Simulation summary

[DFT-r2SCAN] SrHfP2 in R-3m, No. 166, Ba_Sr center, 1/7 substitution: density of states within about 0.4 eV of the Fermi level = 0.118 states/eV per atom
[DFT-PBEsol] gold in Fm-3m, No. 225: lattice constant a = 4.083 Å, density = 19.22 g/cm³, mean distance to the nearest neighbour = 2.887 Å, mean distance from Au to its 12 nearest neighbours = 2.887 Å [observed: a = 4.079 Å (fcc, 298 K, X-ray diffraction), density 19.32 g/cm³ (fcc, 273 K)]
[PBEsol0] Sc6TaNbO14 in C2, No. 5 (remark: doubtful: it includes the strain energy of another functional's geometry): energy of mixing from Sc3TaO7 and Sc3NbO7 in the C2221 structure = -0.184 meV/atom
[DFT (LDA)] RuNi in R-3m, No. 166, Al_Ni center, 1/16 substitution (remark: doubtful: it includes the strain energy of another functional's geometry): substitution energy = -1.6 eV
[DFT-PBE] FeNi4 in C2/m, No. 12, Pt_Ni center, 1/24 substitution: substitution energy = -0.2 eV
[vdW-DF-cx] HfZrTi2O8 in P2, No. 3: calculated band gap = 3.1 eV
[DFT-PBE] Si2N2O in Cmc21, (010) surface, 11.1 Å film: calculated band gap = 3.1 eV
[PBE+D3] demicheleite-(Br) (bismuth sulfobromide) (remark: doubtful: it includes the strain energy of another functional's geometry): formation energy = -0.7 eV/atom [observed: formation enthalpy -0.5811 eV/atom (powder, 298 K, decomposition pressure measurements)]
[DFT-PBEsol] Hf2ZrNbO8 in Amm2, neutral Hf vacancy, 24-atom cell: mean outward shift of the defect site's first shell of neighbours = 0.294 Å, largest shift of a host atom = 1.026 Å
[DFT-r2SCAN] Fe3NiAsP in Pmn21, No. 31: magnetic moment = 0.8 μB/atom
[PBE0@PBE] Al2PAs(010) surface in Cm, No. 8, thickness t = 17.9 Å: calculated band gap = 2.4 eV
[DFT-PBEsol] Pd3Zn(0001) surface in P63/mmc, No. 194, thickness t = 6.8 Å: density of states within about 0.2 eV of the Fermi level = 1.171 states/eV per atom
[DFT-PBEsol] Zr2Fe in I4/mcm, neutral Fe vacancy, 24-atom cell: mean outward shift of the defect site's first shell of neighbours = 0.020 Å, largest shift of a host atom = 0.034 Å
[DFT-PBE] Ga3PAsSb(11-20) surface in P3m1, No. 156, thickness t = 6.1 Å: ionization potential = 4.9 eV
[PBE+D3(BJ)] Sb2SSeTe in P21/m: volume = 28 Å³/atom
[DFT (LDA)] B2 IrAl: lattice constant a = 2.978 Å [observed: a = 2.985 Å (B2)]
[DFT (LDA)] AsSbSe2Te in R3m, sheet, 2 layers (remark: doubtful): electron affinity = 4.9 eV
[DFT-r2SCAN] GeSi3O8 in C2, No. 5, neutral Vac_Si center (site 2 of 2), 24-atom supercell, referenced to the pure elements: formation energy = 16.7 eV
[DFT-PBE] NiAs-type PtSb in P63/mmc, (11-20) surface, 4.2 Å film: mean distance to the nearest neighbour = 2.661 Å, distance between the film's outermost nuclei = 2.694 Å, shortest distance between two atoms = 2.661 Å
[PBE+D3(BJ)] WMoS4 in Pmmn, No. 59, ultrathin sheet, 3-layer: cleavage energy = 0.6 J/m2
[DFT-HSE06] SnGeSi(001) surface in C2/m, No. 12, H-terminated 16.0 Å slab: calculated smallest direct gap = 1.399 eV
[DFT-PBEsol] epsilon-Cu3Sn in Pmmn, No. 59: lattice constant a = 4.268 Å, lattice constant b = 5.443 Å, lattice constant c = 4.783 Å, density = 9.247 g/cm³, mean distance to the nearest neighbour = 2.607 Å, shortest distance between two atoms = 2.578 Å [observed: a = 4.32, b = 5.49, c = 4.74 Å (diffraction, on the paper's own axes), density 8.9 g/cm³ (orthorhombic Cu3Ti type)]
[DFT-PBEsol] NaGaTe2 in I4/mcm, No. 140: shear modulus (Hill average) = 10.61 GPa, Young's modulus (Hill average) = 28.03 GPa, elastic constant C11 = 32.74 GPa, elastic constant C12 = 27.47 GPa, elastic constant C13 = 10.81 GPa, elastic constant C33 = 74.09 GPa
[DFT (LDA)] zinc blende gallium nitride(110) surface, thickness t = 6.3 Å: ionization potential = 6.1 eV [observed: GaN (P63mc): ionisation energy 7.5 eV (p-type; sum of electron affinity and band gap)]